{"formula": "CaF6Si", "sg": "R-3", "case": "+2% [0001] uniaxial strain", "expt.": "unstrained CaF6Si (phase not stated): density = 2.66 g/cm³ (291 K)", "xc": "HSE06", "remark": "doubtful: the pseudopotential, basis or grid may have caused an error", "density [g/cm³]": 2.523}
{"formula": "Bi2MnO9Pb3", "sg": "P-3m1", "xc": "HSEsol", "average volume per atom [Å3/atom]": 14}
{"formula": "SnV2S5Te", "sg": "P3m1", "case": "+1.5% biaxial strain in the (0001) plane", "xc": "r2SCAN+D3(BJ)", "lattice constant a [Å]": 3.455, "lattice parameter c [Å]": 17.99, "density [g/cm³]": 4.540, "nearest-neighbor distance averaged over all atoms [Å]": 2.498, "min. V–1NN distance [Å]": 2.363, "distance from vanadium to the furthest atom in its first coordination sphere [Å]": 2.445}
{"formula": "Al3CuRh4", "sg": "Pmmm", "case": "at 1.5 GPa", "xc": "MACE-MPA-0 (machine-learned potential)", "average volume per atom [Å3/atom]": 13}
{"formula": "AgCoCuRu", "sg": "Pmm2", "xc": "r2SCAN+rVV10", "formation energy from the elements [eV per atom]": 0.4}
{"formula": "HfBi", "sg": "P63/mmc", "xc": "PET-OMAD-S (machine-learned potential)", "VRH shear modulus G [GPa]": 27.61, "Young's modulus (Voigt–Reuss–Hill average) [GPa]": 74.96, "elastic constant C11 [GPa]": 98.39, "elastic constant C12 [GPa]": 78.19, "elastic constant C13 [GPa]": 80.72, "elastic constant C33 [GPa]": 120.0}
{"formula": "CrPt4", "sg": "P-1", "case": "(100)-plane biaxial strain: -3.6%", "xc": "r²SCAN", "magnetic moment per atom [Bohr magnetons per atom]": 0.0}
{"formula": "SSeZn2", "sg": "I4_1/amd", "xc": "r²SCAN", "average volume per atom [Å3/atom]": 18}
{"formula": "rhombohedral LaGaO3", "sg": "R-3c", "case": "+5.4% shear strain between [0001] and [1-100]", "expt.": "unstrained LaGaO3 (orthorhombic perovskite, Pnma): band gap = 4.4 eV", "xc": "mBJ", "calculated minimum direct band gap [eV]": 4.369}
{"formula": "Co3Ta", "sg": "I4/mmm", "xc": "MACE-MPA-0 (machine-learned potential)", "formation energy from the elements [eV per atom]": -0.2}
{"formula": "As2SbSn4", "sg": "C2", "xc": "PET-OMat-S (machine-learned potential)", "average volume per atom [Å3/atom]": 32}
{"formula": "AsCaCu4Sb", "sg": "Cmmm", "case": "at 12 GPa", "xc": "OFR2", "589 nm reflectivity [%]": 53.12, "real part of the complex refractive index at 589 nm": 3.563, "extinction coefficient k at 589 nm": 3.095, "real part of the complex refractive index at 193 nm": 1.594, "extinction coefficient k at 193 nm": 1.950}
{"formula": "InGa6P7", "sg": "I-4m2", "case": "+2% biaxial strain in the (110) plane", "xc": "GFN1-xTB (tight binding)", "elastic strain energy [meV atom⁻¹]": 5.836, "average in-plane stress (σ_xx + σ_yy)/2 (tensile > 0) [GPa]": 1.999}
{"formula": "AlFe4Hf", "sg": "F-43m", "case": "parallel spin configuration", "xc": "LDA", "average DOS within approximately ±0.2 eV of the Fermi level [states/eV per atom]": 0.786, "near-E_F spin polarization [%]": 1.43, "largest on-site spin moment [Bohr magnetons]": 1.486}
{"formula": "Pb4H6Cl10Si4", "sg": "P-1", "case": "-2.4% uniaxial strain along [100]", "xc": "GLLB-SC", "remark": "doubtful", "directional harmonic mean hole mass ⟨1/m_h*⟩⁻¹ [m_e]": 6.591}
{"formula": "N", "sg": "P21", "case": "at 2 GPa", "xc": "r2SCAN+D3(BJ)", "average volume per atom [Å3/atom]": 16}
{"formula": "Br6FeNaRb2", "sg": "Fm-3m", "case": "cell parameters taken from Cs2NaFeBr6", "xc": "PBEsol", "remark": "doubtful", "directional harmonic mean hole mass ⟨1/m_h*⟩⁻¹ [m_e]": 1.363}
{"formula": "Pb2Hg4SSe5", "sg": "P3m1", "xc": "HSE06", "calculated minimum direct band gap [eV]": 0.597, "median optical transition energy [eV]": 4.088}
{"formula": "C4H8N2O2Se", "sg": "P-1", "case": "(010)-plane biaxial strain: -1%", "xc": "HSE06+D3", "average volume per atom [Å3/atom]": 10}
{"formula": "3R-CS2Ta2", "case": "+3% equibiaxial strain in (0001), other strain components zero", "xc": "r2SCAN+D3(BJ)", "nearest-neighbor distance averaged over all atoms [Å]": 2.359, "min. C–1NN distance [Å]": 2.266, "distance from carbon to the furthest atom in its first coordination sphere [Å]": 2.266}
{"formula": "HgZn3S4", "sg": "P-43m", "case": "P-42m order", "xc": "Stillinger-Weber (force field)", "average volume per atom [Å3/atom]": 21}
{"formula": "AuCl2Li", "sg": "R-3m", "xc": "SevenNet-0 (machine-learned potential)", "bulk modulus B [GPa]": 17}
{"formula": "AuF6Ru", "sg": "P-31c", "xc": "HSE06", "calculated electronic band gap [eV]": 0.9}
{"formula": "C14H14Cl2CdN2O", "sg": "P-1", "expt.": "volume = 11.64 Å³/atom (293 K, diffraction)", "xc": "HSE06+D3", "average volume per atom [Å3/atom]": 11}
{"formula": "F6LiTa", "sg": "P4_2/mcm", "xc": "r²SCAN", "remark": "without LO-TO splitting", "highest optical phonon frequency at Γ [cm⁻¹]": 691}
{"formula": "tetragonal Si2Y", "xc": "optB88-vdW+SOC", "average DOS within approximately ±0.2 eV of the Fermi level [states/eV per atom]": 0.403}
{"formula": "As2B3GaN2", "sg": "Pmm2", "xc": "PET-MAD-S 1.6+D3(BJ) (machine-learned potential)", "wavenumber of the lowest-lying optical phonon at the Brillouin zone centre (negative if imaginary) [cm⁻¹]": -365.4}
{"formula": "AgAu2CuNi4Pb8", "sg": "C2/m", "xc": "HISS", "average DOS within approximately ±0.4 eV of the Fermi level [states/eV per atom]": 0.409}
{"formula": "Fe5PdPt2", "sg": "Imm2", "xc": "HISS", "calculated electronic band gap [eV]": 0.0}
{"formula": "As2Mg2O8Sr", "sg": "P-3", "xc": "AM05", "average volume per atom [Å3/atom]": 16}
{"formula": "Bi3SbSe2Te4", "sg": "Pm", "xc": "HSE06+D3", "calculated electronic band gap [eV]": 0.6}
{"formula": "AlGaS2Se", "sg": "Cmc2_1", "case": "(010)-plane biaxial strain: -1.6%", "xc": "HSE06+D3", "calculated minimum direct band gap [eV]": 3.523, "directional harmonic mean hole mass ⟨1/m_h*⟩⁻¹ [m_e]": 1.395, "elastic strain energy [meV atom⁻¹]": 5.816, "average in-plane stress (σ_xx + σ_yy)/2 (tensile > 0) [GPa]": -2.768}